## SrBrCl (P-62m)
r²SCAN results
E_f: -2.65 eV per atom

## LuScPtAu (F-43m, cubic)
r²SCAN results
E_f: -1.08 eV per atom

## AuICl4 (C2/m, monoclinic)
r²SCAN results
V_zz(I): 195.86 10²¹ V/m²
EFG asymmetry parameter η at I: 0.08
¹²⁷I NQR frequency ν_2 (±3/2 ↔ ±5/2): 976.4 MHz

## Sm3CuGeS7 (P63, hexagonal)
r2SCAN, of the electrons alone, at long wavelengths results
refractive index: 2.663
Δn: 0.058

## Li7Ge2 (P-3m1, trigonal)
r²SCAN results
maximum phonon frequency ω_max at the Gamma point (no NAC): 403 cm-1
lowest optical phonon frequency: 86 cm-1
RMS phonon frequency: 290 cm-1

## AgP8I (P-1, triclinic)
r²SCAN results
density: 2.81 g/cm^3
signed distance to the hull of all other phases (positive above): 26 meV atom⁻¹
cohesive energy (E_coh): 3.17 eV per atom

## CuAlGeSiAs4 (I-4, tetragonal)
r²SCAN results
m_e*: 0.50 m_e

## CsAuS2 (P4/mbm, tetragonal)
r²SCAN results
high-frequency dielectric constant: 5.75

## pyrite-type PbO2
r²SCAN results
modulus of rigidity (G): 65 GPa
elastic modulus: 172 GPa

## ThAg2 (P6/mmm, hexagonal)
r²SCAN results
minimum over directions of the r2SCAN phonon-limited resistivity ρ at 300 K: 19.50 micro-ohm cm
resistivity anisotropy ρ_max/ρ_min (r2SCAN): 1.09
electrical resistivity due to phonon scattering at 77 K, calculated with Ziman's formula and the r2SCAN functional: 4.45 micro-ohm cm
phonon-limited temperature coefficient of resistivity α (r2SCAN, 300 K): 0.342 % per K
Drude momentum relaxation time at T = 300 K calculated with r²SCAN: 14.7 fs
unscreened plasma frequency ω_p from the r²SCAN functional: 4.02 eV

## Ra2MoO5 (Pna21, orthorhombic)
G0W0@r2SCAN (with r2SCAN's spin-orbit coupling added) results
calculated direct bandgap E_g,dir (G0W0 with SOC): 4.64 eV
calculated offset of the smallest direct gap above the band gap in G0W0 with SOC: 0.00 eV

## CsIO3 (I-43m, cubic)
r2SCAN+rVV10, averaged at 300 K results
mean hole effective mass m_h*: 0.62 m_e

## perovskite HoScO3
r²SCAN results
remark: 4f moments left out
magnetic moment: 0.00 μB per atom

## ordered Sr0.5Ca0.5SiN2 (I-4, tetragonal), gap: HSE06, wavelength: 589, thickness: 500
an independent-particle absorption spectrum (r2SCAN, shifted to HSE06's gap) results
calculated blueshift of the optical absorption onset from the electronic band gap: 0.24 eV
polarization-dependent absorption edge shift: 0.08 eV
abs. coeff. (589 nm): 0.00 per μm
photovoltaic efficiency limit for an absorber thickness of 500 nm: 0.0 %
optical constant n at 589 nm: 2.14
Δn(589 nm): 0.043

## Ir3Ge7-type Mo3Sb7
r²SCAN results
magnetic moment: 0.00 μB per atom

## fresnoite (Ba2TiSi2O8)
r2SCAN, static, by perturbation theory results
static powder SHG coefficient: 2.98 pm/V
maximum static nonlinear optical coefficient d over all directions for parallel polarisations: 3.43 pm/V

## NaZnAsO4 (I-4, tetragonal)
PBEsol results
density: 3.75 g/cm^3

## GeIBr (Pnma, orthorhombic)
r2SCAN+rVV10 results
density: 4.78 g/cm^3
signed distance to the hull of all other phases (positive above): 24 meV atom⁻¹

## V2H (C2/m)
r²SCAN results
density: 6.00 g/cm^3
signed distance to the hull of all other phases (positive above): 9 meV atom⁻¹
cohesive energy (E_coh): 4.07 eV per atom
DOS at the Fermi level: 0.71 per eV per atom

## Pt2NiSi (I4/mcm, tetragonal)
r²SCAN results
magnetic moment: 0.00 μB per atom

## Sr2NF (R-3m, rhombohedral)
the Bethe-Salpeter equation (on r2SCAN's bands) results
E_b^BSE (lowest singlet exciton): 0.450 eV
splitting between the lowest singlet and the lowest bright exciton: 0.000 meV
energy spacing from the lowest singlet exciton (S_1) to the first nondark one: 0.000 meV
energy of the lowest singlet exciton relative to the lowest triplet: 72.2 meV

## Cd2P2Se6 (R-3, rhombohedral)
TASK results
calculated E_g^dir − E_g (TASK): 0.34 eV

## BiCdO2I (Cmc21, orthorhombic)
r2SCAN+rVV10 results
calculated E_gap: 2.60 eV
measured: BiCdO2I (alloy, I4/mmm): band gap 2.52 eV (nanostructure, optical absorption edge)

## (C4H5O2N3)(NH3) (P1, triclinic)
an optimally tuned hybrid (PBE-based) results
calculated lowest direct band gap minus fundamental band gap from the optimally tuned hybrid: 0.06 eV
optimally tuned short-range exact-exchange fraction: 40.8 %
Wannier spread Ω of the orbital used for tuning: 5.18 Å²

## YMgPb (P4/nmm)
r²SCAN results
density: 6.69 g/cm^3
signed distance to the hull of all other phases (positive above): 84 meV atom⁻¹
DOS at the Fermi level: 0.49 per eV per atom

## K5CuSb2 (P63/mmc)
HSE06 results
calculated E_gap: 1.20 eV

## NaSnI3 (R3c, rhombohedral)
r2SCAN+rVV10 with independent particles and HSE06's gap results
electronic contribution to the relative permittivity at the independent-particle level: 5.83
polarization-dependent absorption edge shift: 0.24 eV
abs. coeff. (589 nm): 2.62 per μm

## LiMg4In (Amm2, orthorhombic)
PBEsol results
ρ_ph(300 K) along the most conductive axis: 6.59 micro-ohm cm
ratio of the largest to the smallest principal resistivity: 1.43
ρ_ph(77 K) from Ziman's resistivity formula: 1.23 micro-ohm cm
temperature coefficient of resistivity (TCR) due to electron-phonon scattering at 300 K: 0.36 % per K
Drude transport lifetime τ_tr at T = 300 K: 14.8 fs
DFT-PBEsol intraband plasma frequency: 6.57 eV

## LiAlTe2 (P3m1, trigonal)
r2SCAN+D4 results
magnetic moment: 0.00 μB per atom

## AgZn2InSe4 (I-4, tetragonal)
r²SCAN results
E_f: -0.68 eV per atom

## TlC2O2 (C2/m, monoclinic)
HISS results
band gap calculated with HISS: 3.18 eV
calculated difference between the lowest direct and fundamental band gaps (E_dir − E_g) in HISS: 0.07 eV

## BaPtAg3 (I4mm, tetragonal)
r²SCAN results
density: 9.36 g/cm^3
signed distance to the hull of all other phases (positive above): 79 meV atom⁻¹
cohesive energy (E_coh): 3.55 eV per atom
DOS at the Fermi level: 0.34 per eV per atom